According to the study of doping limits (r2SCAN+rVV10, against HSE06's band edges), In5P8S5 (C2) has an n-type dopability limit below the conduction-band minimum (CBM) of 0.06 eV. At the r²SCAN level, lithium zirconate (Li$_2$ZrO$_3$) (C2/c, No. 15) shows a cell volume per atom of 10 Å³ per atom. According to r²SCAN, SrNb$_2$O$_4$ (Pbcm, No. 57) has an E$_f$ of -2.9 eV/atom. According to r2SCAN+rVV10, Mg$_9$Zn$_2$As$_4$Te$_5$ (I$\bar{4}$m2, No. 119) has a magnetic moment per atom of 0.0 μB per atom. According to r2SCAN+rVV10, a (0 0 1) slab of Sn$_2$Nb$_2$O$_7$ (P$\bar{1}$, No. 2) has a surface formation energy of 0.5 J m⁻². According to r2SCAN+rVV10, Mg$_7$TeI$_{12}$ (R$\bar{3}$, No. 148) has a shear modulus G of 15 GPa and a modulus of elasticity in tension of 38 GPa. At the r²SCAN level, KBaScMoO$_6$ (P4$_2$/mmc, No. 131) shows a bulk elastic modulus of 156 GPa. At the r²SCAN level, Ba$_8$Hf$_6$O$_{19}$ (P4/mmm, No. 123) shows a shear modulus G of 79 GPa and a modulus of elasticity in tension of 194 GPa. According to r2SCAN+U+rVV10, NaNi$_2$GaO$_6$ (Pmm2, No. 25) has a cell volume per atom of 11 Å³ per atom. According to r2SCAN+rVV10, monoclinic ZnLi6GeSi2Te2Se8 (No. 4) has a density of 3.86 g cm⁻³, a signed distance to the hull of all other phases (positive above) of 26 meV/atom and an E$_{coh}$ per atom of 3.47 eV/atom. At the r²SCAN level, CoPd$_2$ (P4/nmm, No. 129) shows a magnetic moment per atom of 0.8 μB per atom. At the HSE level, B3As2O6F3 (R-3c) shows a calculated energy gap of 6.6 eV. At the r²SCAN level, MgAl$_2$SnAs$_4$ (I$\bar{4}$, No. 82) shows a cell volume per atom of 25 Å³ per atom. At the r2SCAN+rVV10 level, Li$_{13}$AlSi$_2$Te$_4$ (P$\bar{4}$m2, No. 115) shows a magnetic moment per atom of 0.0 μB per atom. At the r²SCAN level, B11 TiAg (P4/nmm, No. 129) shows a shear modulus G of 48 GPa and a modulus of elasticity in tension of 127 GPa. At the r²SCAN level, LaTh3Al8 (Pmmn) (remark: the magnetic order is undecided) shows a magnetic moment per atom of 0.0 μB per atom. According to HSE, CuGe$_2$N$_3$ (Cmc2$_1$, No. 36) has a calculated direct band gap of 1.74 eV and a calculated SOC-corrected band gap of 1.51 eV. At the r²SCAN level, a (1 1 1) slab of Nb$_4$PtZn$_2$ (Cmmm, No. 65) shows a workfunction of 4.0 eV. According to r²SCAN, the (001) surface of marcasite-type RuSb2 (Pnnm) has a surface formation energy of 1.3 J m⁻². At the r2SCAN+rVV10 level, a (0 0 1) slab of needle-like strontium hafnium selenide (Pnma, No. 62) shows a surface formation energy of 0.7 J m⁻². Measurements on Cs2O (R-3m) find a volume of 33.10 Å³/atom (diffraction). According to optB86b-vdW, cesium oxide (Cs$_2$O) (P$\bar{3}$m1, No. 164) has a cell volume per atom of 33 Å³ per atom. According to r²SCAN, Mn$_2$Pt$_2$SbSe (P$\bar{4}$m2, No. 115) has an E$_f$ of -0.5 eV/atom. At the r2SCAN+rVV10 level, the (101) surface of Tl4SeCl2 (I-42d) shows a surface formation energy of 0.3 J m⁻². At the r2SCAN+rVV10 level, In$_5$Bi$_2$ (C2/m, No. 12) shows a magnetic moment per atom of 0.0 μB per atom.